Computed values

formula; symmetry; system; method; remark; result; lab value
Cu3 Sn1; I4/mmm; -; mBEEF; -; formation energy 0.00 eV per atom; Cu3 Sn1 (ε): formation enthalpy -33 kJ/mol (298 K)
elemental gallium (Ga); R-3m; -; HSEsol; -; calculated band gap 0.00 eV; Ga (Cmce): band gap 0 eV (a metal, no gap)
Ir1 Mo1 Ta1 Ti1; F-43m; -; r2SCAN; -; "density of states within about 0.2 eV of the Fermi level 0.242 states/eV per atom; mean Fermi velocity 4.657 10⁵ m/s; shear modulus (Hill average) 122.0 GPa; Young's modulus (Hill average) 314.5 GPa; elastic constant C11 467.7 GPa; elastic constant C12 138.7 GPa"; -
Fe1 Mg1 O2; P4/mmm; -; r2SCAN; -; volume 9.5 Å³ per atom; -
DyOF; R-3m; -; r²SCAN-L; -; calculated band gap 0.31 eV; -
Al2 Co1 Ga2; C2/m; -; LDA; -; density of states within about 0.2 eV of the Fermi level 0.351 states/eV per atom; -
Ca2MgPt4Ge3; P-4m2; -; rev-vdW-DF2; -; volume 19.2 Å³ per atom; -
LaMg5; F-43m; -; r2SCAN; -; volume 26.1 Å³ per atom; -
MnGaNO; Pca21; -; AM05; "not the ground state; doubtful"; refractive index at 589 nm 2.470; -
ZnIn2Se4; -; sheet; r2SCAN; doubtful; work function 6.51 eV; -
CsKZn2Bi2; P-3m1; -; PBEsol; -; "shear modulus (Hill average) 14.00 GPa; Young's modulus (Hill average) 34.83 GPa; elastic constant C11 61.41 GPa; elastic constant C12 26.01 GPa; elastic constant C13 6.89 GPa; elastic constant C33 26.89 GPa"; -
CuNbS3; P21/m; -; rev-vdW-DF2; -; volume 16.6 Å³ per atom; -
Al3 Ga4 N4 P3; Imm2; -; HSE06; -; calculated band gap 0.74 eV; -
Mg1 Ni1 Pd1 Sc1; F-43m; -; PBEsol; -; "density of states within about 0.2 eV of the Fermi level 0.639 states/eV per atom; mean Fermi velocity 5.462 10⁵ m/s; shear modulus (Hill average) 35.03 GPa; Young's modulus (Hill average) 95.10 GPa; elastic constant C11 135.8 GPa; elastic constant C12 99.10 GPa"; -
Ir3 Nb2 Zn1; P4/mmm; -; vdW-DF-cx; -; density of states within about 0.2 eV of the Fermi level 0.722 states/eV per atom; -
Cd3 Li1 Pd18 Ta2; I4mm; -; HSE12s; -; calculated band gap 0.00 eV; -
SiO2; I41/amd; started as I41/amd; HSE06; -; calculated smallest direct gap 7.478 eV; SiO2 (P42/mnm): optical gap 8.75 eV (single crystal, 290 K, optical absorption threshold)
ScNbO4; Cmmm; +0.8% uniaxial strain along [100]; HSE06; -; calculated band gap 3.61 eV; unstrained ScNbO4 (monoclinic wolframite-type, P2/c): band gap 4.8 eV (powder, UV-vis diffuse reflectance)
UGeS; P4/nmm; -; HSE06; -; "density of states within about 0.2 eV of the Fermi level 0.277 states/eV per atom; spin polarisation near the Fermi level 13.95 %; largest spin moment on one atom 1.934 μB"; ordered moment 1.26 μB (for U, 4 K, neutron powder diffraction)
Ir1 Mo8 Nb4 Rh3; Cm; +3% biaxial strain parallel to (001); HSE06; -; calculated band gap 0.00 eV; -
In3 Ni2; P-3m1; uniaxial strain ε = +0.75% along [11-20]; r2SCAN; -; volume 17.7 Å³ per atom; unstrained In3 Ni2 (P-3m1): volume 17.65 Å³/atom (diffraction)
Ag4 Al5 Ni1; P3m1; -; PBEsol; -; formation energy -0.12 eV per atom; -
C1 Cu1 N1 O1; P21/m; +1.5% biaxial strain parallel to (001); HSE06+D3; -; volume 14.8 Å³ per atom; -
P2 Sc3 Sn1; P63/mmc; -; HISS; without LO-TO splitting; highest zone-center phonon frequency 373 cm⁻¹; -